First-principles data

Q: What does HSE give for tetragonal SnHf5Sb2 in I4/mcm?
A: The density of states within about 0.4 eV of the Fermi level is 0.546 states/eV per atom.

Task: estimate the rVV10 result for trigonal P2WO8 in P-3m1.
Answer: shear modulus (Hill average) 59.56 GPa, Young's modulus (Hill average) 143.1 GPa, elastic constant C11 260.9 GPa, elastic constant C12 87.88 GPa and elastic constant C13 38.84 GPa

Task: estimate the r²SCAN result for a neutral Mo vacancy (site 4 of 7) in Ta2Mo13 in P-1 (30-atom cell).
Answer: density of states within about 0.4 eV of the Fermi level 0.589 states/eV per atom

Q: What does HSE12+SOC give for the (100) facet of tetragonal TiSrN2 in P4/nmm (13.5 Å thick film)?
A: The calculated smallest direct gap is 2.810 eV.
Measurements on bulk TiSrN2 (P4/nmm) find a band gap of 1.63 eV (polycrystal, optical absorption edge).

Task: estimate the HSE result for the (10-10) surface of IrRh2NiAl4 in R-3m (3.6 Å film).
Answer: calculated band gap 0.0 eV

Task: estimate the HSE result for a film with its surfaces parallel to the (101) planes of GaZr4Si (thickness t ≈ 8 Å (ordered-cell indices), Cd substitution at the outermost Ga sites).
Answer: calculated band gap 0.0 eV

Q: What does GGA-PBEsol give for Sc5MnCu4 in P4/mmm?
A: The volume is 16 Å³/atom.

Q: What does GGA-PBEsol give for the (110) facet of tetragonal AgRh2Sc3 in P4/mmm (9.0 Å thick film)?
A: The density of states within about 0.2 eV of the Fermi level is 0.662 states/eV per atom.